Calculated properties

When KGaSSe in C2/m is calculated with r2SCAN, the theoretical min. direct gap is 1.889 eV. When ordered Mg₀.₅Cd₀.₅S₀.₇₅Se₀.₂₅ in P3m1 is calculated with r2SCAN, the volume is 24.9 Å^3/atom. When Ga₄AlBN₆ in R3 (-1% strain applied along the [0001] axis) is calculated with PBEsol (remark: without LO-TO splitting), the highest optical phonon frequency at Γ is 792 1/cm. When CdHg2Zn2Se5 in Imm2 is calculated with PET-OMAD-S (machine-learned potential) (remark: without LO-TO splitting), the highest optical phonon frequency at Γ is 212 1/cm. We ran HSE06 on Mg₂ZnO₃ (magnesium zinc oxide) in Immm (+1.6% strain applied along the [001] axis) and found that its theoretical min. direct gap is 5.184 eV. We ran PBEsol on CsI2 in C2/m and found that its static k value is 10.9. We ran PET-OMat-S (machine-learned potential) on CoPtBr₆ (cobalt platinum bromide) in R3̄ and found that its modulus of rigidity (Hill average) is 13.29 GPa, its E_VRH is 34.40 GPa, its C11 is 37.69 GPa, its C12 is 13.11 GPa, its C13 is 25.66 GPa and its C33 is 68.34 GPa. We ran r2SCAN on PdPtF6 in R-3 (+1% uniaxial strain along [0001], other dimensions held) and found that its average DOS within approximately ±0.2 eV of the Fermi level is 1.083 states/eV per atom. When Cd₂InPN₄ in Pmn2₁ is calculated with r2SCAN+D4, the harmonic mean of the directional hole effective masses is 1.085 m_e. We ran PBEsol on CsH₂I in Pmmn ((001) plane strained biaxially by +2.4%, remaining dimensions unchanged) and found that its min. optical phonon freq. at Γ (imag. as negative) is -119.5 1/cm, its mean electronic dielectric constant ε_∞ is 2.852 and its long-wavelength refractive index n_∞ averaged over polarisation directions is 1.689. When intermetallic W₃Ru in Immm is calculated with r2SCAN, the average DOS within approximately ±0.2 eV of the Fermi level is 0.758 states/eV per atom and the Fermi velocity averaged over the Fermi surface is 4.574 10⁵ m/s. When intermetallic MgYCo₄ in F4̄3m is calculated with HSE06, the average DOS within approximately ±0.2 eV of the Fermi level is 0.383 states/eV per atom, the spin polarisation in the vicinity of the Fermi level is 14.07 % and the largest local spin magnetic moment μ_spin is 1.910 μB. As measured, MgYCo4 (F-43m) has an ordered moment of 1 μB (for Co, spontaneous magnetization per Co atom). We ran r2SCAN on intermetallic SrAg₂GaAl in Imm2 (cell parameters taken from SrAg₂GaSn) and found that its average DOS within approximately ±0.2 eV of the Fermi level is 0.420 states/eV per atom, its polarization-averaged intraband plasma energy is 5.146 eV and its direction-averaged ρλ is 15.65 10⁻¹⁶ Ω m². When intermetallic Y₃Au₂In in P4/mmm is calculated with r2SCAN, the volume is 24.3 Å^3/atom. We ran HSE06 on In₃GaAl₂As₆ (indium gallium aluminum arsenide) in P4̄m2 (cell parameters taken from In₃GaAl₂Sb₆) and found that its theoretical band gap is 0.00 eV. When Ge₂TeSe₄S₂ in C2 is calculated with mBEEF (remark: doubtful: it includes the strain energy of another functional's geometry), the E_form is -0.04 eV per atom. We ran HSE06 on intermetallic ScHgZnAl in F4̄3m and found that its volume is 18.4 Å^3/atom. We ran PBEsol on HgZn2Te3 in Imm2 and found that its harmonic mean of the directional hole effective masses is 0.105 m_e, its modulus of rigidity (Hill average) is 20.24 GPa, its E_VRH is 53.14 GPa, its isotropic Poisson ratio (VRH) is 0.313 and its aggregate compressional wave velocity V_P is 3.351 km s⁻¹. When AgHg2GaS4 in I-42m is calculated with optPBE-vdW, the volume is 24.9 Å^3/atom. When VCo3Si4 in R3 is calculated with PBEsol, the E_form is -0.56 eV per atom. When ordered In₀.₂Al₀.₈Sb₀.₈As₀.₂ in Cm is calculated with r2SCAN-L, the volume is 28.9 Å^3/atom. When ZnLa3O in Pm-3m (on the lattice of MgLa3O) is calculated with r2SCAN (remark: without LO-TO splitting), the highest optical phonon frequency at Γ is 319 1/cm. When β-lithium aluminide ((110) plane strained biaxially by +2.25%, remaining dimensions unchanged) is calculated with HSE06 (remark: doubtful: the k-mesh, or the interpolation on it, may be too coarse), the average DOS within approximately ±0.2 eV of the Fermi level is 0.129 states/eV per atom. We ran PBEsol on ordered CaSe₀.₂S₀.₆Te₀.₂ in Cm (remark: doubtful) and found that its average electron effective mass is 0.39 m_e.